HfAl2Ba3O8 (#8) was studied in GGA-PBEsol, where its reciprocal of the direction-averaged inverse hole effective mass equals 1.815 m_0.
A sheet of BiSbSe3 (+1.5% biaxial strain in its plane) was studied in GGA-PBE, where its reciprocal of the direction-averaged inverse hole effective mass equals 0.980 m_0.
Within PBE+D3(BJ), hexagonal yttrium orthoaluminate is found to have a reciprocal of the direction-averaged inverse hole effective mass of 1.211 m_0.
Within GGA-PBE, Y2SSe2 (#187) (on the lattice of La2SSe2) is found to have a reciprocal of the direction-averaged inverse hole effective mass of 0.317 m_0.
aluminum fluoride (#221) (-3% biaxial strain in the (001) plane) was studied in r²SCAN (remark: doubtful), where its reciprocal of the direction-averaged inverse hole effective mass equals 2.198 m_0.
NaMnBi (P4/nmm) (-0.75% biaxial strain in the (110) plane) was studied in TASK, where its reciprocal of the direction-averaged inverse hole effective mass equals 0.321 m_0 and its highest spin moment of any atom equals 4.329 μB. As measured, unstrained NaMnBi (P4/nmm) has an ordered moment of 4.5 μB (for Mn, give or take 0.1, at 16 K, by neutron diffraction).
CeOTe (#216) was studied in GGA-PBE, where its reciprocal of the direction-averaged inverse hole effective mass equals 1.275 m_0.
HfWO5 (Pmn21) (+2% biaxial strain in the (010) plane, other dimensions held) was studied in GGA-PBE, where its reciprocal of the direction-averaged inverse hole effective mass equals 4.472 m_0 and its average in-plane stress (tensile positive) equals 7.171 GPa.